Computed values

Within DFT-r2SCAN, a dilute Cu solute in intermetallic TaWMo [I4mm] is found to have a Cu solution enthalpy of 1.82 eV, an enthalpy of solution of Cu at saturation of 1.82 eV, a relaxation volume of the Cu solute of -2.0 Å^3 and a heat of solution at saturation minus that from the element of 0.00 eV.
Sr3V2Si3O12 [Ia-3d] (ion: Li, by: interstitial, directions: 1) was studied in a learned potential (on structures that it relaxed and DFT didn't), where its lowest barrier to long-range interstitial Li migration from a machine-learned interatomic potential equals 0.35 eV.
Within r²SCAN+rVV10, the magnesium zinc beryllium telluride MgZn2Be3Te6 [Pna21] is found to have a formation energy from the elements of -0.56 eV per atom.
A (0001) slab of erbium nickel rhodium silicide Er3NiRhSi4 [P-6] (without spin polarization) was studied in r²SCAN+rVV10, where its surface energy equals 2.02 J m⁻².
the tantalum cobalt arsenide TaCoAs [Pnma] was studied in DFT-r2SCAN, where its total magnetic moment per atom equals 0.26 Bohr magnetons per atom.
magnesium niobate (MgNb2O6) [P3] was studied in DFT-r2SCAN, where its average volume per atom equals 11.6 A^3/atom. Experimentally, MgNb2O6 (Pbcn) has a volume of 11.31 Å³/atom (diffraction).
IrSiAsP [P21/c] was studied in DFT-r2SCAN, where its calculated electronic band gap equals 0.20 eV.
Within DFT-r2SCAN, L12 ZrPt3 [Pm-3m] is found to have a formation energy from the elements of -1.11 eV per atom. Experimentally, ZrPt3 (P63/mmc) has a formation enthalpy of -552 kJ/mol, or -1.43 eV/atom (298 K).